crystal; space group; system; experiment; theory; remark; result
hexagonal SbIn2As3; No. 187; neutral antimony-on-arsenic antisite defect (SbAs) (next to 3 In and 3 Sb), simulation box of 24 atoms; -; LDA; -; "average nearest-neighbor outward relaxation at the defect site 0.102 Å; maximum atomic displacement in the host lattice 0.125 Å"
InScO3; C2/m; -; -; GGA-PBEsol; -; avg. distance from In to its 4 NNs 2.111 Å
indium(III) antimonide (InSb); -; (110) surface slab, approximately 9 Å thick, with P on the outermost Sb sites; -; r²SCAN; -; electron affinity (EA) 4.28 eV
Ga4TeSe3; P2/m; sheet, 2 layers; -; r2SCAN+D3(BJ); -; valence band maximum below the vacuum level 5.66 eV
trigonal In2GaB3N3P3; No. 157; -; -; r²SCAN; -; compression modulus 148 GPa
Zr2TeSe3; -; sheet; -; PET-MAD-S 1.6 (machine-learned potential); doubtful: the cell and its end members may not have kept one structure; mixing energy relative to isostructural ZrTe2 and ZrSe2 sheets 3.236 meV atom⁻¹
cubic perovskite potassium magnesium trifluoride; -; -; -; LDA; -; "calculated largest gap near EF 7.069 eV; calculated ε(lowest unoccupied) − ε(highest occupied) 7.069 eV"
orthorhombic PdS2; Pbca; (010) surface, 8.4 Å film; -; GGA-PBE; -; electron affinity (EA) 4.80 eV
hexagonal H4PF; No. 186; fluorine-site oxygen (OF), 1 in every 6 substituted; -; LDA; -; "net spin magnetic moment per cell 1 μ_B; highest spin magnetic moment among all atomic sites 0.962 μ_B"
trigonal Ag2PdSn(11-20) surface; No. 156; film thickness 4.6 Å; -; GGA-PBEsol; -; workfunction 4.50 eV
trigonal Se; P3221; -; band gap = 1.85 eV; LDA; -; "calculated largest gap near EF 0.237 eV; calculated ε(lowest unoccupied) − ε(highest occupied) 0.237 eV"
beta-silicon nitride; No. 176; silicon-site indium (InSi), dopant: In, 8.33%; undoped Si3N4 (amorphous): band gap = 5.0 eV (stoichiometric); HSE03; doubtful: the moment doesn't fit the electron count, so bands are partly filled on this k-mesh; "calculated largest gap near EF 4.849 eV; calculated ε(lowest unoccupied) − ε(highest occupied) 0.000 eV; net spin magnetic moment per cell 0.741 μ_B; highest spin magnetic moment among all atomic sites 0.250 μ_B"
trigonal ZrTiTaN3; No. 156; tantalum-site hafnium (HfTa), 1 in every 4 substituted; -; GGA-PBEsol; -; electronic density of states near the Fermi level (within about 0.4 eV) 0.368 states/eV per atom
4H-germanium; No. 194; substitutional indium (InGe) (site 1 of 2), dopant: In, 12.5%; -; r²SCAN; doubtful; "net spin magnetic moment per cell 0.237 μ_B; highest spin magnetic moment among all atomic sites 0.089 μ_B"
tetragonal Ta4CN2; No. 139; nitrogen-site oxygen (ON), dopant: O, 25%; -; LDA (VWN); -; electronic density of states near the Fermi level (within about 0.4 eV) 0.397 states/eV per atom
platinum diselenide (PtSe2); -; neutral platinum vacancy (VPt) in a sheet, simulation box of 36 atoms; -; GGA-PBE; -; electron affinity (EA) 4.69 eV